Simulation summary

Formula; Symmetry; lab value; Method; Result
ThMn₄Sn₂; P4₂/mnm; -; DFT (r2SCAN); "calculated density 7.98 g/cc; cohesive energy 3.86 eV atom⁻¹; N(E_F) 0.63 per eV per atom"
Mg₂TeSe; I4̄2d; -; HSE06+D3; E_f -1.18 eV atom⁻¹
larnite (dicalcium silicate); -; -; hybrid DFT (HSE06); calculated band gap E_g 6.58 eV
Ca4OF6; P63mc; -; r2SCAN+rVV10; calculated band gap E_g 4.95 eV
Sr₄Fe₂O₇; C2/m; -; DFT (r2SCAN); calculated band gap E_g 1.58 eV
Cu3Au-type NaPb₃; -; -; DFT (PBE); magnetic moment 0.00 Bohr magnetons per atom
NaCaUCl₆; P3; -; r2SCAN+rVV10; magnetic moment 0.00 Bohr magnetons per atom
boron trioxide-II; -; bulk modulus 169 GPa (powder, synchrotron X-ray diffraction in a diamond anvil cell); PET-OMAD, Reuss's bound at 300 K (on a structure that the potential relaxed and DFT didn't); MLIP-predicted bulk modulus (Reuss average) at room temperature 107 GPa